First-principles data

* InGa$_2$N$_3$ (indium gallium nitride) (space group Imm2): GW (G0W0 from PBEsol) calculated band gap 1.23 eV
* ordered Sn$_{0.375}$Ge$_{0.625}$ (space group Pm): PBE formation energy 0.07 eV per atom
* ordered Sn$_{0.5}$GeSi$_{1.5}$N$_4$ (space group Pm): r²SCAN static dielectric constant 9.6
* ordered Mg$_{0.5}$Cd$_{0.5}$Cl$_2$, 2D slab, ε$_{yy}$ = +2%, other strain components zero, y in-plane and ⊥ shortest lattice vector: PBEsol ionization potential 7.97 eV
* PtNi$_4$Cu$_5$ intermetallic (space group P4/mmm): MACE-MPA-0 (machine-learned potential) (remark: without LO-TO splitting) highest zone-center phonon frequency 242 cm⁻¹
* PtAu$_4$ intermetallic (space group Im$\bar{3}$m): RPBE volume 23.3 Å³ per atom
* rutile (TiO$_2$): r²SCAN volume 10.4 Å³ per atom [measured: volume 10.41 Å³/atom (diffraction)]
* HfTi3V2N6 (space group Pmm2): MACE-MPA-0 (machine-learned potential) formation energy -1.52 eV per atom
* Pb$_3$Zr$_2$TiO$_9$ (lead zirconium titanium oxide) (space group Amm2), under 6 GPa: r²SCAN hole mass (harmonic mean over directions) 0.538 m_e
* ordered Ge$_{0.125}$Si$_{0.875}$ (space group P$\bar{4}$m2), -3% biaxial strain in (001), no Poisson relaxation: PBE mean distance to the nearest neighbour 2.332 Å, shortest distance from Si to its first shell of neighbours 2.325 Å, longest distance from Si to its first shell of neighbours 2.366 Å
* InCu$_3$O$_2$ (indium copper oxide) (space group R$\bar{3}$m), under 2.5 GPa: PET-OMAD-S (machine-learned potential) (remark: without LO-TO splitting) highest zone-center phonon frequency 595 cm⁻¹
* rutile HfO2 (space group P42/mnm): PBE lowest optical phonon at the zone centre (negative if imaginary) 94.04 cm⁻¹, mean electronic relative permittivity 4.644 [measured: HfO2 (phase not stated): electronic permittivity 4 (from refractive index squared)]
* Cd2BiCl (space group R-3m): PBE volume 29.2 Å³ per atom
* ordered Cd$_{0.25}$Hg$_{0.25}$Zn$_{0.5}$S (space group P3m1), -1% biaxial strain parallel to (0001): Stillinger-Weber (force field) energy relative to the unstrained cell 2.029 meV/atom, mean in-plane stress, positive in tension -1.458 GPa
* FePdB$_2$ (iron palladium boride) (space group Amm2), +2.4% biaxial strain parallel to (001): PBE longest distance from Fe to its first shell of neighbours 2.289 Å, strain normal to the (001) plane -3.254 %
* InGa$_2$Sb$_3$ (indium gallium antimonide) (space group Cm), Cm ordering, 50% unlike pairs: SevenNet-0 (machine-learned potential) formation energy -0.13 eV per atom